Simulation summary

When the (100) surface of tetragonal BaPbO3 in I4/mcm (6.0 Å film) is calculated with PBEsol, the ionization energy is 5.55 eV.
When a freestanding sheet of orthorhombic diantimony triselenide (1 layer thick) is calculated with rVV10, the ionization energy is 5.41 eV. Experimentally, Sb2Se3 (orthorhombic, Pbnm setting, Pnma) has an ionisation energy of 5.13 eV ((100) face, XPS valence band edge and secondary electron cut-off).
We ran r2SCAN on a freestanding sheet of WS$_2$ (tungsten(IV) sulfide) in P6$_3$/mmc, hexagonal (thickness of 2 layers) and found that its ionization energy is 5.45 eV. In experiments on WS2 (R3m), the ionisation energy is 5.74 eV (film, 1 layer).
When a freestanding sheet of CrSBr (chromium thiobromide) in Pmmn, orthorhombic (1 layer thick) is calculated with HSE03, the ionization energy is 6.88 eV.
We ran PBEsol+D3(BJ) on the ordered Zn$_{0.5}$Hg$_{0.5}$Te (11$\bar{2}$0) surface in R3m, rhombohedral (4.5 Å slab) and found that its ionization energy is 5.26 eV.
When a freestanding sheet of Janus SnSSe in P3m1, trigonal (1 layer thick) is calculated with LDA (remark: doubtful), the ionization energy is 6.16 eV.
When a sheet of ScCl3 in R-3 (3 layers) is calculated with PBE+D3(BJ), the ionization energy is 8.09 eV.
When the kesterite Ag$_2$ZnSiSe$_4$ (100) surface (9.0 Å slab) is calculated with optB88-vdW, the ionization energy is 5.68 eV.